First-principles data

tetragonal ZrCd2 (I4/mmm) (under biaxial strain of -1.5% in the (001) plane) was studied in PET-OMAD-S (machine-learned potential), where its energy relative to the unstrained cell equals 1.233 meV/atom and its mean in-plane stress, positive in tension equals -0.862 GPa.
Within HSE06@PBE, NaLiIr2O4 (P2/m) (+2.4% biaxial strain in the (010) plane, other dimensions held) is found to have a theoretical band gap of 2.7 eV.
cubic ZnS (Fm-3m) (12 GPa) was studied in DFT (PBEsol), where its density equals 5.635 g/cm³, its mean distance to the nearest neighbour equals 2.431 Å and its shortest distance from Zn to another atom equals 2.431 Å. When ZnS (α, wurtzite, P63mc) at ambient pressure is measured, the density is 4.08 g/cm³.
Within PET-OMat-S (machine-learned potential), orthorhombic FeCoPtNi (Pmmm) (under biaxial strain of -2% in the (001) plane) is found to have an energy relative to the unstrained cell of 9.148 meV/atom and a mean in-plane stress, positive in tension of -6.195 GPa.
hexagonal WMoSe4 (P-6m2) (under biaxial strain of +0.8% in the (0001) plane) was studied in DFT-LDA, where its hole mass (harmonic mean over directions) equals 0.832 m_e, its energy relative to the unstrained cell equals 1.637 meV/atom and its mean in-plane stress, positive in tension equals 1.877 GPa.
hexagonal CuNiS2 (P-6m2) was studied in DFT (PBE), where its density equals 4.715 g/cm³, its mean distance to the nearest neighbour equals 2.178 Å, its lattice constant a equals 3.724 Å, its lattice constant c equals 16.39 Å and its mean distance from the Ni site to its first shell of neighbours equals 2.233 Å.
Within Tersoff (force field), monoclinic Ge2Si5 (Cm) (2 GPa) is found to have a volume of 20 Å³/atom.
tetragonal CoPt2Ni3Si6 (P4mm) (under biaxial strain of +0.5% in the (001) plane) was studied in SevenNet-l3i5 (machine-learned potential), where its volume equals 13 Å³/atom.
rhombohedral Sr3MgPtO6 (R-3c) (uniaxial [1-100] strain of -2.4%) was studied in PET-OMat-S (machine-learned potential), where its volume equals 14 Å³/atom. As measured, unstrained Sr3MgPtO6 (R-3c) has a volume of 13.56 Å³/atom (293 K, diffraction).
Within GFN1-xTB (tight binding), trigonal Mo2SSe3 (P3m1) (remark: doubtful: it relaxed to a cell whose proportions differ from the given one's by over 8%) is found to have a volume of 20 Å³/atom.
Within DFT (PBEsol), α-cristobalite-like CO2 (P41212) (-3.6% biaxial strain in the (001) plane, other dimensions held) (remark: without LO-TO splitting) is found to have a highest zone-center phonon frequency of 1271 cm-1. In experiments on CO2 (alpha-CO2 (cubic), Pa-3), the highest zone-centre phonon is 2344 cm⁻¹ (film, 65 K, infrared transmission spectroscopy).
Within r2SCAN meta-GGA, cubic PbHfO3 (Pm-3m) (4 GPa) is found to have a volume of 14 Å³/atom. In experiments on PbHfO3 (Pbam) at ambient pressure, the volume is 13.97 Å³/atom (diffraction).